Calculated properties

In the lab, unstrained AlP (F-43m) shows a band gap of 2.4 eV (300 K).
Q: What does hybrid DFT (HSE06) give for wurtzite AlP in P63mc (+1% uniaxial strain along [11-20])?
A: The calculated VBM–CBM gap is 2.52 eV.

Task: estimate the DFT-PBEsol result for Ca2 Nb1 O6 Sn1 in Pmm2.
Answer: average DOS within approximately ±0.2 eV of the Fermi level 0.239 states/eV per atom

Q: What does DFT-PBE give for As2 Fe1 Na1 Ni1 in I-4m2?
A: The average DOS within approximately ±0.2 eV of the Fermi level is 0.497 states/eV per atom.

Task: estimate the vdW-DF-cx result for NbVN2 in P3m1 (+2% uniaxial strain along [1-100], other dimensions held) (remark: doubtful: the average over energy may be far from the value at the Fermi level itself, and can even change the other way).
Answer: average DOS within approximately ±0.2 eV of the Fermi level 0.578 states/eV per atom

Q: What does DFT (r2SCAN) give for W2SSe3 in Pmn21 (-2.25% biaxial strain in the (001) plane, other dimensions held) (remark: doubtful)?
A: The average electron effective mass is 0.40 m₀.

As measured, TaC (Fm-3m) has a shear modulus of 216 GPa (room-temperature experiment of Brown et al. 1966), a Young's modulus of 560 GPa, a C11 of 595 GPa (B1, single crystal, ultrasonics), a C12 of 150 GPa (B1, single crystal, neutron data), a C44 of 190 GPa (B1, single crystal, neutron data) and a Poisson's ratio of 0.24 (298 K).
Task: estimate the PET-OMAD-S (machine-learned potential) result for B1 TaC.
Answer: Hill shear modulus 156.7 GPa, Hill-averaged Young's modulus 401.8 GPa, C11 664.5 GPa, C12 128.7 GPa, C44 107.8 GPa and Voigt-Reuss-Hill Poisson ratio ν_VRH 0.282

Q: What does SevenNet-0 (machine-learned potential) give for C2 Lu1 Tl1 Zn1 in P-4m2?
A: The compression modulus is 82 GPa.

Q: What does DFT-PBE give for Al6 As2 P3 Sb1 in C2 (shear strain of +2.4% between the [010] and [001] directions)?
A: The orientationally averaged effective hole mass (harmonic average) is 0.279 m₀.

Q: What does DFT-PBEsol give for a sheet of Sn2PtSSe5 (+1.5% biaxial strain in its plane) (remark: doubtful)?
A: The E_vac − E_VBM is 5.82 eV.

Q: What does DFT (r2SCAN) give for Cd1 Hg1 S4 Zn2 in Cm (-3.6% biaxial (010) strain at constant perpendicular cell length)?
A: The calculated VBM–CBM gap is 1.50 eV.

Q: What does DFT-PBE give for Al1 As1 In1 P1 in Pmm2?
A: The compression modulus is 64 GPa.

Measurements on CoFe (Pm-3m) find a volume of 11.66 Å³/atom (diffraction).
Task: estimate the DFT-PBEsol result for B2 CoFe in Pm-3m.
Answer: mean atomic volume 11.0 Å3/atom